Calculated properties

| Compound | Space group | Case | Functional | Remark | Result | experiment |
|---|---|---|---|---|---|---|
| TaRu | P4/mmm | -1% biaxial strain in the (100) plane | r2SCAN meta-GGA | - | unit-cell parameter c 3.363 Å; mass density 14.98 g/cc; average nearest-neighbor distance 2.734 Å; minimum first-shell coordination distance d_min of Ru 2.734 Å; maximum distance from Ru to its first-shell neighbors 3.363 Å; out-of-plane strain normal to (100) 1.032 % | unstrained TaRu (L1_0, P4/mmm): density = 14.83 g/cm³; unstrained TaRu (P4/mmm): a = 3.053, c = 3.389 Å (diffraction) |
| paramelaconite (Cu4O3) | - | [100] axis strained uniaxially by +1.5% | r2SCAN meta-GGA | - | unit-cell parameter c 9.779 Å; mass density 6.008 g/cc; average nearest-neighbor distance 1.860 Å; minimum first-shell coordination distance d_min of Cu 1.825 Å; maximum distance from Cu to its first-shell neighbors 1.989 Å; average lateral strain -0.366 % | unstrained Cu4O3 (I41/amd): a = 5.837, c = 9.932 Å (diffraction); unstrained Cu4O3 (paramelaconite, tetragonal, I41/amd): density = 6.04 g/cm³ |
| Ni12AlP3 | P4/mmm | +1.6% biaxial strain in the (100) plane | r2SCAN meta-GGA | - | unit-cell parameter c 14.11 Å; mass density 8.059 g/cc; average nearest-neighbor distance 2.408 Å; minimum first-shell coordination distance d_min of Ni 2.344 Å; maximum distance from Ni to its first-shell neighbors 2.573 Å; out-of-plane strain normal to (100) -1.766 % | - |
| CO2 | P4_2/mnm | 2 GPa | r2SCAN+rVV10 | - | unit-cell parameter c 4.506 Å; mass density 2.040 g/cc; average nearest-neighbor distance 1.159 Å; minimum first-shell coordination distance d_min of C 1.159 Å; maximum distance from C to its first-shell neighbors 1.159 Å | CO2 (solid, Pa-3) at ambient pressure: density = 1.568 g/cm³ (solid) |
| SmFe2C2 | I4/mmm | -1.5% biaxial strain parallel to (100) | DFT (PBEsol) | - | unit-cell parameter c 9.725 Å; mass density 8.430 g/cc; average nearest-neighbor distance 2.086 Å; minimum first-shell coordination distance d_min of Fe 1.887 Å; maximum distance from Fe to its first-shell neighbors 1.912 Å; out-of-plane strain normal to (100) 0.770 % | - |
| TiSn4S4Se6 | P3m1 | - | r2SCAN+D3(BJ) | doubtful: two programs disagree under rev-vdW-DF2 | unit-cell parameter c 30.33 Å | - |
| PdPtSi2 | P4mm | [100] axis strained uniaxially by -1% | r2SCAN meta-GGA | - | unit-cell parameter c 4.957 Å; mass density 10.36 g/cc; average nearest-neighbor distance 2.434 Å; minimum first-shell coordination distance d_min of Si 2.430 Å; maximum distance from Si to its first-shell neighbors 2.542 Å; average lateral strain 0.369 % | - |
| Sn6P3Se4S2 | C2/m | - | r2SCAN+D3(BJ) | doubtful | unit-cell parameter c 9.486 Å | - |
| Sn2GeSi | R-3m | +2.4% biaxial strain parallel to (11-20) | r2SCAN meta-GGA | - | unit-cell parameter c 43.40 Å; mass density 4.846 g/cc; average nearest-neighbor distance 2.633 Å; minimum first-shell coordination distance d_min of Sn 2.651 Å; maximum distance from Sn to its first-shell neighbors 2.769 Å; out-of-plane strain normal to (11-20) -1.457 % | - |
| TaW3Se8 | P-6m2 | [11-20] axis strained uniaxially by -2% | r2SCAN+D3(BJ) | - | unit-cell parameter c 26.09 Å; mass density 9.139 g/cc; average nearest-neighbor distance 2.535 Å; minimum first-shell coordination distance d_min of W 2.527 Å; maximum distance from W to its first-shell neighbors 2.544 Å; average lateral strain 0.380 % | - |
| C28H16N2 | C2/c | - | rVV10 | doubtful | unit-cell parameter c 7.124 Å | a = 11.053, b = 23.965, c = 7.263 Å (190 K, on the paper's own axes) |
| CeIr3 | R-3m | [11-20] axis strained uniaxially by +1.6% | r2SCAN meta-GGA | - | unit-cell parameter c 26.37 Å; mass density 16.62 g/cc; average nearest-neighbor distance 2.734 Å; minimum first-shell coordination distance d_min of Ir 2.633 Å; maximum distance from Ir to its first-shell neighbors 3.522 Å; average lateral strain -0.600 % | unstrained CeIr3 (rhombohedral PuNi3 type, R-3m): a = 5.295, c = 26.219 Å (hexagonal setting, diffraction) |